DFT results

trigonal ordered Mg₀.₅Zn₀.₅O in P3m1 was studied in optB86b-vdW, where its calculated bandgap energy equals 1.66 eV. When Mg0.5Zn0.5O (alloy, P63mc) is measured, the band gap is 4.5 eV (film).
tetragonal FeTiSbO₆ in P4₂nm was studied in PBE+U, where its net magnetic moment μ equals 0.00 μ_B/atom.
tetragonal Zr₂PbSiO₈ in I4̄ was studied in MACE-MPA-0+D3(BJ) (machine-learned potential), where its elastic constant C11 equals 222.5 GPa, its elastic constant C12 equals 255.0 GPa, its elastic constant C13 equals 134.6 GPa, its elastic constant C33 equals 286.0 GPa and its elastic constant C44 equals 11.08 GPa.
Y3AlO6 in Cm was studied in HSE06@PBE, where its calculated bandgap energy equals 5.00 eV.
Within r²SCAN, Sc3Al2InN6 in P1 (Cm order) is found to have a lattice constant a of 4.472 angstrom, a cell parameter along the b axis of 5.385 angstrom, a unit-cell parameter c of 6.161 angstrom, a calculated density of 5.025 g/cm^3 and a mean nearest-neighbour (NN) spacing of 2.118 angstrom.
Within r²SCAN, trigonal LiNiAlF₆ in P321 is found to have a net magnetic moment μ of 0.22 μ_B/atom.
orthorhombic ZnGeN₂ in Pna2₁ (biaxial ε∥ = +4.5%, (001) plane) was studied in PBEsol, where its lattice constant a equals 5.705 angstrom, its cell parameter along the b axis equals 6.709 angstrom, its unit-cell parameter c equals 5.079 angstrom, its calculated density equals 5.673 g/cm^3, its mean nearest-neighbour (NN) spacing equals 1.935 angstrom and its d_min(Ge–first shell) equals 1.886 angstrom. As measured, ZnGeN2 (Pna21) has a = 5.467, b = 6.446, c = 5.191 Å (powder XRD, on the paper's own axes).
Within PBEsol, tetragonal La₂RuGaO₆ in I4/m is found to have a formation energy of -2.48 eV per atom.
tetragonal PdPb₂ in I4/mcm was studied in PBEsol, where its electronic DOS in a window of about ±0.2 eV centered on the Fermi energy equals 0.491 states/eV per atom and its melting temperature Tm equals 735.5 K. Experiment gives it a melting point of 454 °C.
Within PBEsol, cubic CoRuAl in F4̄3m (keeping the CoCuAl lattice) is found to have a calculated bandgap energy of 0.00 eV.
rhombohedral TiVO₃ in R3c was studied in r²SCAN (remark: not the ground state), where its electronic DOS in a window of about ±0.2 eV centered on the Fermi energy equals 0.357 states/eV per atom, its DOS spin polarization near EF equals 24.47 % and its max. atomic spin moment ms equals 1.645 μB.
cubic NiS in Fm3̄m was studied in LDA, where its mean atomic volume equals 12.2 Å3/atom. Measurements on NiS (R3m) find a volume of 13.96 Å³/atom (diffraction).
monoclinic ZrW₂VSi₄ in Pm was studied in PBEsol, where its calculated density equals 8.922 g/cm^3, its mean nearest-neighbour (NN) spacing equals 2.504 angstrom, its lattice constant a equals 4.845 angstrom, its cell parameter along the b axis equals 4.001 angstrom, its unit-cell parameter c equals 5.978 angstrom and its angle between the a and c axes of the conventional cell equals 92.08 °.
Within PBE, orthorhombic Zr₃Ti₄N₇ in Immm is found to have a mean atomic volume of 10.8 Å3/atom.
Within EAM (force field), cubic TaCo₂ in Fd3̄m (biaxial ε∥ = -0.5%, (111) plane) is found to have an E_strained − E_unstrained of 0.648 meV/atom and a mean in-plane normal stress in the tension-positive convention of -1.633 GPa.
Within PBEsol, HfSn3O8 in I-42m (on the lattice of HfZr3O8) is found to have an effective mass of electrons of 0.23 m₀.
monoclinic Al₅NP₃As in Cm was studied in PET-OMat-S (machine-learned potential) (remark: without LO-TO splitting), where its maximum zone-center phonon frequency (no LO-TO splitting) equals 626 cm⁻¹.
A 2D form of SnSSe was studied in PBE (remark: doubtful), where its effective mass of electrons equals 0.36 m₀.
Within LDA, karelianite (V₂O₃) (+1.5% (0001) biaxial strain, out-of-plane dimension fixed) is found to have a max. atomic spin moment ms of 0.946 μB. Experiment gives unstrained V2O3 (R-3c) an ordered moment of 1.2 μB (for V).
B2 TiNi in Pm-3m (at 9 GPa) was studied in PBE, where its electronic DOS in a window of about ±0.2 eV centered on the Fermi energy equals 1.308 states/eV per atom and its average electron speed at the Fermi level equals 3.612 10⁵ m/s.
Within PBE, GaAlWO6 in P-421m is found to have a lattice constant a of 4.588 angstrom, a unit-cell parameter c of 8.852 angstrom, a calculated density of 6.712 g/cm^3, a mean nearest-neighbour (NN) spacing of 1.919 angstrom, a d_min(Ga–first shell) of 1.980 angstrom and a maximum first-shell bond length around gallium of 2.034 angstrom.
tetragonal CrMoO₆ in P4mm was studied in PBE, where its lowest optical phonon frequency at Γ (imaginary shown as negative) equals -613.6 cm⁻¹.
cubic ordered Sn₀.₅Si₀.₅O₂ in F4̄3m was studied in LDA, where its mean atomic volume equals 21.9 Å3/atom.
orthorhombic Ta₂W₂Mo in Fmm2 (uniaxial strain ∥ [001]: -1.6%) was studied in rev-vdW-DF2, where its calculated bandgap energy equals 0.00 eV.
Within PBEsol+D3(BJ), BaAlSiH in P3m1 (+3% biaxial strain in the (10-10) plane) (remark: without LO-TO splitting) is found to have a maximum zone-center phonon frequency (no LO-TO splitting) of 1251 cm⁻¹.
Within SCAN, θ-Al₂Cu is found to have a calculated bandgap energy of 0.00 eV. Experimentally, it has a band gap of 0 eV (Al2Cu type, a metal, no gap).
rhombohedral InBAsSb in R3m (external pressure of 2 GPa) was studied in PBE, where its electronic DOS in a window of about ±0.2 eV centered on the Fermi energy equals 0.336 states/eV per atom and its average electron speed at the Fermi level equals 9.170 10⁵ m/s.
orthorhombic ordered Hf₀.₂₅Zr₀.₇₅O₂ in C222 was studied in MACE-MPA-0 (machine-learned potential), where its bulk elastic modulus equals 156 GPa.
orthorhombic SrSn₆N₈ in Imm2 was studied in PBEsol, where its directionally averaged hole effective mass (harmonic mean) equals 1.914 m₀.
Zn8S7Se in P3m1 (+3% uniaxial strain along [0001], other dimensions held) was studied in PBE0@PBE, where its calculated bandgap energy equals 3.37 eV.
Within r²SCAN, a 2D form of C (uniaxially strained in-plane by -2%, normal to a shortest lattice vector) (remark: doubtful: the k-mesh, or the interpolation on it, may be too coarse) is found to have an E_strained − E_unstrained of 12.10 meV/atom and a σ2D (uniaxial, tensile positive) of -7.267 N/m.
rhombohedral Al₂NP in R3m (biaxial ε∥ = +0.75%, (0001) plane) was studied in PET-MAD-S 1.6 (machine-learned potential), where its E_strained − E_unstrained equals 1.204 meV/atom and its mean in-plane normal stress in the tension-positive convention equals 1.704 GPa.